First-principles data

When Cs3Cd2Cl4F3 (space group Imm2) is calculated with r²SCAN+rVV10, the cell volume per atom is 26.1 A^3/atom. We ran r²SCAN+U on KCrSnO4 (space group Pm) and found that its cell volume per atom is 14.8 A^3/atom. We ran r²SCAN+rVV10 on KSr2LaSe4 (space group P2/m, no. 10) and found that its cell volume per atom is 30.6 A^3/atom. We ran r2SCAN meta-GGA on Co3Ge7 (space group Im-3m, no. 229) and found that its cell volume per atom is 14.4 A^3/atom. When RbAg2F3 (space group Pmmn, no. 59) is calculated with r2SCAN meta-GGA, the cell volume per atom is 17.2 A^3/atom. We ran r2SCAN meta-GGA on Y2ScZr3N6 (space group C2/m) and found that its cell volume per atom is 12.7 A^3/atom. We ran r2SCAN meta-GGA on YHf3Zr2N6 (space group C2/m, no. 12) and found that its cell volume per atom is 12.2 A^3/atom. We ran r2SCAN meta-GGA on Ta4MoS8 (space group P6_3/mmc, no. 194) and found that its cell volume per atom is 18.2 A^3/atom. When Cu2C2N3H2Br2 (space group C2/c) is calculated with r2SCAN meta-GGA, the cell volume per atom is 14.5 A^3/atom. As measured, it has a volume of 14.21 Å³/atom (90 K, diffraction). We ran r2SCAN meta-GGA on KLiBaH4 (space group Cmcm, no. 63) and found that its cell volume per atom is 15.9 A^3/atom. We ran r²SCAN+rVV10 on Te6O11Cl2 (space group Cmcm, no. 63) and found that its cell volume per atom is 16.0 A^3/atom. As measured, Te6O11Cl2 (P21/m) has a volume of 16.12 Å³/atom (diffraction). When MoFe3 (space group P4/mmm, no. 123) is calculated with r2SCAN meta-GGA, the cell volume per atom is 12.6 A^3/atom. When CsCePdS3 (space group P2_1/m, no. 11) is calculated with r²SCAN+rVV10, the cell volume per atom is 28.3 A^3/atom. We ran r2SCAN meta-GGA on Sr2PdZn3 (space group Fmmm, no. 69) and found that its cell volume per atom is 24.5 A^3/atom. We ran r2SCAN meta-GGA on Na2(OH)Cl (space group P2_1/m, no. 11) and found that its cell volume per atom is 15.1 A^3/atom. We ran r2SCAN meta-GGA on AlCr3VS8 (space group R3m) and found that its cell volume per atom is 18.2 A^3/atom.